r2SCAN meta-GGA gives Mg₅Zn₂O₇ in No. 12 (under uniaxial strain of +4.5% in the [010] direction) a longest O–neighbour distance in the first coordination sphere of 2.206 angstrom and a mean lateral strain ε_lat of -1.121 %. r2SCAN meta-GGA gives A-Gd₂O₃ (remark: without LO-TO splitting) a maximum zone-center phonon frequency (no LO-TO splitting) of 475 cm⁻¹. When Gd2O3 (Ia-3) is measured, the highest zone-centre phonon is 569 cm⁻¹ (powder, Raman). MACE-MPA-0 (machine-learned potential) predicts that TaSiC2 in Pm (+2% biaxial strain in the (001) plane) has an average volume per atom of 12.6 Å³ per atom. PET-OMat-S (machine-learned potential) gives MnPtSb in F-43m an average volume per atom of 20.1 Å³ per atom. Experimentally, MnPtSb (F-43m) has a volume of 19.86 Å³/atom (diffraction). B3LYP gives La2TaNbO8 in C2 a calculated band gap of 5.60 eV. PBE0 predicts that ordered GaP₀.₂₅As₀.₇₅ in No. 160 ((0001) in-plane biaxial strain of +0.5%) has a calculated direct band gap of 1.807 eV. In the lab, GaP0.25As0.75 (alloy, F-43m) shows a band gap of 1.72 eV (film, photoluminescence). DFT (PBE) gives TiSiO4 in Pnc2 (-3% biaxial strain in the (001) plane, other dimensions held) a direction-averaged hole mass mh (harmonic mean) of 1.671 m0, an energy difference ΔE with respect to the unstrained lattice of 37.10 meV per atom and an average in-plane stress (tensile positive) of -22.16 GPa. GW (G0W0 from PBE) gives GeSi₅ in No. 119 ((001) in-plane biaxial strain of -2.25%) a calculated band gap of 0.81 eV. rSCAN gives Ga2NAs in P3m1 (-1.2% biaxial strain in the (0001) plane) a calculated band gap of 0.00 eV. r²SCANh predicts that NaMnAs in No. 129 (+6.75% shear, axes [110] and [001]) has a total magnetic moment per atom of 0.00 μ_B/atom. PBE+U gives Ag4CrF7 in F-43m a lattice parameter a of 9.661 angstrom. DFT (PBE) gives La2BiAlO6 in P4/mmm (remark: doubtful: it includes the strain energy of another functional's geometry) a formation enthalpy of -2.32 eV atom⁻¹.